Computed values

vdW-DF-cx predicts that the lead iridium fluoride PbIrF₆ in R-3 has a mean atomic volume of 14.7 Å^3/atom.
GGA-PBEsol predicts that BeTi in Pm-3m has a mean atomic volume of 12.3 Å^3/atom.
GGA-PBEsol predicts that the calcium yttrium oxide CaY₂O₄ in Cmcm has a mean atomic volume of 13.8 Å^3/atom.
r2SCAN meta-GGA predicts that ordered Cd₀.₈Mg₀.₂Se in R-3m has a mean atomic volume of 22.5 Å^3/atom.
MACE-MPA-0 (machine-learned potential) predicts that LaCuAl₃ intermetallic in Fmm2 has a mean atomic volume of 19.8 Å^3/atom.
rMS-RPBEl gives GeLaS in P4/nmm a mean atomic volume of 24.3 Å^3/atom.
r²SCAN+rVV10 gives Zr₂V₃Mn intermetallic in R-3m a mean atomic volume of 15.7 Å^3/atom.
GGA-PBEsol predicts that the sodium barium tin oxide Na₂BaSnO₄ in I-42m has a mean atomic volume of 15.8 Å^3/atom.
TPSS predicts that elemental iron (Fe) in Fm-3m (5 GPa) (remark: doubtful) has a mean atomic volume of 9.8 Å^3/atom. Experimentally, Fe (Fm-3m) at ambient pressure has a volume of 11.58 Å³/atom (diffraction).
PET-OMat-S (machine-learned potential) gives CSbTi₂ in R-3m a mean atomic volume of 15.4 Å^3/atom.
GGA-PBEsol gives AcCuO₆Te in P312 a mean atomic volume of 13.8 Å^3/atom.
r²SCAN+SOC predicts that Ag₄AuSn intermetallic in C2 has a mean atomic volume of 18.2 Å^3/atom.
MACE-MPA-0 (machine-learned potential) gives TiAl2Si in I-4m2 a mean atomic volume of 14.8 Å^3/atom.
PET-OMat-S (machine-learned potential) predicts that AgPS in Pnma has a mean atomic volume of 21.3 Å^3/atom.
MACE-MPA-0 (machine-learned potential) predicts that the manganese nitride Mn₈N in Fm-3m has a mean atomic volume of 10.8 Å^3/atom.
PET-OMAD-S (machine-learned potential) gives CGe₆Si in Pm a mean atomic volume of 19.3 Å^3/atom.
r2SCAN meta-GGA gives Mg₆Hf₂ZrIn₃ intermetallic in C2/m a mean atomic volume of 21.1 Å^3/atom.
DFT-LDA gives the calcium yttrium tin oxide CaY₂SnO₆ in R3 ((10-10) biaxial strain, ε = +3%) a mean atomic volume of 13.9 Å^3/atom.
r2SCAN meta-GGA predicts that ordered PbS₀.₂₅Se₀.₅Te₀.₂₅ in Pmm2 has a mean atomic volume of 30.5 Å^3/atom.
SevenNet-l3i5+D3(BJ) (machine-learned potential) gives Y2LuAlO6 in R-3 (-1% biaxial strain in the (10-10) plane) a mean atomic volume of 11.9 Å^3/atom.
PET-OMat-S (machine-learned potential) gives GdHS in P6₃/mmc a mean atomic volume of 15.7 Å^3/atom.
OFR2 gives the scandium indium aluminum nitride ScInAlN₃ in P3m1 a mean atomic volume of 10.8 Å^3/atom.
HSE06 hybrid DFT predicts that CHf₃N₃Nb in Pm-3m has a mean atomic volume of 11.5 Å^3/atom.
WC gives PtPd3 in Cmmm a mean atomic volume of 14.8 Å^3/atom.
MACE-MPA-0 (machine-learned potential) predicts that ordered SnSe₁.₂₅S₀.₇₅ in Cm has a mean atomic volume of 26.4 Å^3/atom.
DFT-LDA predicts that Ba2ZnO3 in Immm has a mean atomic volume of 16.7 Å^3/atom. In the lab, Ba2ZnO3 (C2/c) shows a volume of 17.36 Å³/atom (diffraction).
DFT-LDA gives TaPd₂Pt intermetallic in P4/mmm a mean atomic volume of 14.8 Å^3/atom.
DFT-LDA gives FeSi2 in P4/mmm (-0.8% biaxial strain in the (001) plane) a mean atomic volume of 11.9 Å^3/atom. In experiments on unstrained FeSi2 (P4/mmm), the volume is 12.88 Å³/atom (diffraction).
GGA-PBEsol predicts that Pd₃Rh intermetallic in Pm-3m has a mean atomic volume of 14.3 Å^3/atom.
HSE06 hybrid DFT predicts that the cadmium zinc sulfide CdZn₆S₇ in R3m has a mean atomic volume of 20.7 Å^3/atom.
r2SCAN meta-GGA predicts that Au₂CaSe₂SiTe₂ in C2 (remark: doubtful: the cell's symmetry or starting geometry may have kept it from a lower structure) has a mean atomic volume of 26.9 Å^3/atom.
EAM (force field) gives Pt3Au2 in P-3m1 (+2% biaxial strain in the (11-20) plane) a mean atomic volume of 16.9 Å^3/atom.